Computed values

Crystal & Symmetry & Theory & Result & lab value \\
\hline
monoclinic Rb₃SbCl₆ & P2₁/c & r2SCAN+rVV10 & calculated minimum direct energy gap 3.84 eV; calculated band gap including spin-orbit coupling 3.55 eV & - \\
rhombohedral SnTlNa₂Br₆ & R3 & r2SCAN+rVV10 & calculated minimum direct energy gap 0.35 eV; calculated band gap including spin-orbit coupling 0.17 eV & - \\
triclinic C₃H₇O₈Yb & P1̄ & DFT-HSE06 & calculated minimum direct energy gap 4.80 eV & - \\
tetragonal Mg₂Na₂KH₇ & I4/mmm & DFT-HSE06 & calculated minimum direct energy gap 4.87 eV; calculated band gap including spin-orbit coupling 4.38 eV & - \\
monoclinic Bi₂Rh₂TiZr & Pm & DFT-HSE06 & calculated minimum direct energy gap 1.29 eV; calculated band gap including spin-orbit coupling 1.23 eV; calculated SOC-corrected minimum direct gap 1.23 eV & - \\
rhombohedral EuCaPBr & R3m & DFT-HSE06 & calculated minimum direct energy gap 1.40 eV & - \\
orthorhombic MgOHF & Pnma & DFT-HSE06 & calculated minimum direct energy gap 6.89 eV; calculated band gap including spin-orbit coupling 6.89 eV & - \\
triclinic ScKGe₂Br₈ & P1̄ & DFT-HSE06 & calculated minimum direct energy gap 3.73 eV; calculated band gap including spin-orbit coupling 3.55 eV & - \\
K3NpO2F5 & I41/a & DFT-HSE06 & calculated minimum direct energy gap 3.99 eV & - \\
monoclinic MoCs₂Br₄Cl₂ & C2/m & r2SCAN+U+rVV10 & calculated minimum direct energy gap 0.94 eV & - \\
monoclinic K₆SBr₂Cl₂ & C2/m & DFT-HSE06 & calculated minimum direct energy gap 2.84 eV; calculated band gap including spin-orbit coupling 2.84 eV & - \\
Na6BaO4 & P42/nmc & DFT-HSE06 & calculated minimum direct energy gap 3.19 eV; calculated band gap including spin-orbit coupling 3.05 eV & - \\
trigonal Cs₃BrCl₂ & P3̄m1 & DFT-HSE06 & calculated minimum direct energy gap 5.80 eV; calculated band gap including spin-orbit coupling 5.63 eV; calculated SOC-corrected minimum direct gap 5.63 eV & - \\
triclinic Zr₃Lu₄O₁₂ & P1 & DFT-HSE06 & calculated minimum direct energy gap 6.07 eV; calculated band gap including spin-orbit coupling 5.94 eV; calculated SOC-corrected minimum direct gap 6.05 eV & - \\
orthorhombic GeB₂S₄ & Cccm & DFT-HSE06 & calculated minimum direct energy gap 2.78 eV; calculated band gap including spin-orbit coupling 2.53 eV & - \\
ordered spinel Fe₅LiO₈ & - & DFT-HSE06 & calculated minimum direct energy gap 3.34 eV & - \\
AuN2Te & P-1 & DFT-HSE06 & calculated minimum direct energy gap 1.93 eV; calculated band gap including spin-orbit coupling 1.13 eV; calculated SOC-corrected minimum direct gap 1.84 eV & - \\
rhombohedral PuLi₂RbBr₆ & R3 & r2SCAN+rVV10 & calculated minimum direct energy gap 1.07 eV; calculated band gap including spin-orbit coupling 0.93 eV & - \\
triclinic Mo₁₆YO₄₄ & P1 & DFT-HSE06 & calculated minimum direct energy gap 0.97 eV & - \\
Cs2BiInBr6 & P21/c & DFT-HSE06 & calculated minimum direct energy gap 1.48 eV; calculated band gap including spin-orbit coupling 0.47 eV; calculated SOC-corrected minimum direct gap 0.47 eV & - \\
triclinic NaCm(SO₄)₂ & P1̄ & DFT-HSE06 & calculated minimum direct energy gap 6.97 eV; calculated band gap including spin-orbit coupling 6.22 eV & - \\
monoclinic MnGeF₆ & P2₁/c & DFT-HSE06 & calculated minimum direct energy gap 5.17 eV & - \\
6H-ZnS & - & GW (G0W0@r2SCAN) & calculated minimum direct energy gap 3.69 eV; spectral weight of the quasiparticle peak at the VBM 0.78; spectral weight of the quasiparticle peak at the CBM 0.81; calculated band gap including spin-orbit coupling 3.67 eV; calculated SOC-corrected minimum direct gap 3.67 eV & band gap 3.84 eV (6H) \\
tetragonal NbTl₂Br₄F₂ & I4/mmm & DFT-HSE06 & calculated minimum direct energy gap 2.36 eV & - \\
RbInAs & C2/m & DFT-HSE06 & calculated minimum direct energy gap 1.20 eV; calculated band gap including spin-orbit coupling 0.90 eV & - \\
triclinic OsHBrCl₆ & P1 & DFT-HSE06 & calculated minimum direct energy gap 1.33 eV & - \\
trigonal Ni₂BaF₆ & P3̄1m & DFT-HSE06 & calculated minimum direct energy gap 6.22 eV & - \\
monoclinic Mo₄Y₂O₁₅ & P2₁/c & DFT-HSE06 & calculated minimum direct energy gap 4.86 eV; calculated band gap including spin-orbit coupling 4.80 eV & optical gap 3.5 eV (roughly, from a Tauc plot for an indirect gap, at an unstated temperature, by diffuse reflectance, on a powder) \\
cubic Na₃SbSe₄ & I4̄3m & DFT-HSE06 & calculated minimum direct energy gap 1.93 eV; calculated band gap including spin-orbit coupling 1.87 eV; calculated SOC-corrected minimum direct gap 1.87 eV & - \\
triclinic C₁₄H₂₆Mo₂N₃NaO₁₇ & P1 & r2SCAN+U+rVV10 & calculated minimum direct energy gap 3.13 eV & - \\
triclinic C₈H₁₀Br₃NO₈Pb & P1̄ & DFT-HSE06 & calculated minimum direct energy gap 3.88 eV; calculated band gap including spin-orbit coupling 3.80 eV; calculated SOC-corrected minimum direct gap 3.81 eV & - \\
AcTc2O8I & P-3m1 & DFT-HSE06 & calculated minimum direct energy gap 2.35 eV; calculated band gap including spin-orbit coupling 1.97 eV; calculated SOC-corrected minimum direct gap 2.02 eV & - \\